Computed values

| compound | symmetry | theory | remark | volume [Å³/atom] | experimental value |
|---|---|---|---|---|---|
| VTl2CS | P-6m2, No. 187 | r²SCAN | - | 20.4 | - |
| Pt3Au | C2/c | GGA-PBEsol | - | 15.4 | - |
| orthorhombic PtSi | Pnma, No. 62 | r²SCAN | - | 15.1 | volume = 14.79 Å³/atom (diffraction) |
| rock-salt ZnO | Fm-3m, No. 225 | GGA-PBE | - | 10.1 | ZnO (P63mc): volume = 11.80 Å³/atom (diffraction) |
| magnesium zinc oxide (MgZn2O3) | P3m1, No. 156 | rigid-ion Morse (force field) | - | 11.8 | - |
| titanium oxide (TiO2) | P3221, No. 154 | rigid-ion Morse (force field) | - | 19.2 | TiO2 (P42/mnm): volume = 10.38 Å³/atom (diffraction) |
| chromium iridium silicide (CrIr3Si4) | R3, No. 146 | GGA-PBEsol | - | 13.1 | - |
| fcc Fe | - | GGA-PBE | not the ground state | 10.7 | volume = 11.89 Å³/atom (diffraction) |
| rhombohedral KNbO3 | R3m | GGA-PBE | - | 13.4 | KNbO3 (P4mm): volume = 12.98 Å³/atom (diffraction) |
| L12 PtPd3 | - | GGA-PBEsol | - | 14.7 | - |
| intermetallic TaCo2Cu | P3m1, No. 156 | EAM (force field) | - | 12.9 | - |
| scandium palladium platinum antimonide (Sc4Pd3PtSb4) | P-43m, No. 215 | MACE-MPA-0 (machine-learned potential) | - | 21.5 | - |